Simulation summary

Co₂ZnSi (cobalt zinc silicide) (space group P4/mmm), (102) face
functional: RPBE
remark: on (102), next to Co
DFT-RPBE H₂O dissociation barrier starting from the gas-phase molecule: 0.69 eV
activation barrier E_a for H₂O(ads) dissociation calculated with the RPBE functional: 0.76 eV
DFT-RPBE transition state energy for dissociative chemisorption of H₂O: 0.687 eV

AgInTeS (space group I212121)
functional: the study of doping limits (r²SCAN+rVV10, against HSE06's band edges)
CBM energy minus n-type Fermi-level pinning energy: 0.12 eV
p-type Fermi-level pinning energy above the valence-band maximum: 0.22 eV

Bi₂O₂S (bismuth oxysulfide) (space group Pnnm), P interstitial
functional: a hydrogen-like model (on r²SCAN's band mass)
remark: a hydrogen-like estimate
position of the defect's donor level below E_CBM: 0.00 eV

pyrochlore-type TcPbO₃, compare: mixture
functional: DFT-LDA
DFT-LDA bandgap E_g: 0.00 eV

3R-copper aluminum oxide
functional: derived from r²SCAN, and from the RPA on the lowest face (on RPBE's orbitals, with r²SCAN's relaxation)
Griffith critical stress intensity factor from the random-phase approximation: 0.701 MPa √m

Mg₃Si₂Se₆ (space group P3̄1c)
functional: r²SCAN+rVV10
compression modulus: 47 GPa

MgCdSn₂As₄ (magnesium cadmium tin arsenide) (space group I4̄)
functional: r²SCAN
E_form: -0.31 eV per atom

Bi (bismuth) (space group Fm3̄m), spin polarisation off
functional: r²SCAN
volume per atom: 31.3 Å³/atom
experimental value: Bi (R-3m): volume = 35.07 Å³/atom (78 K, diffraction)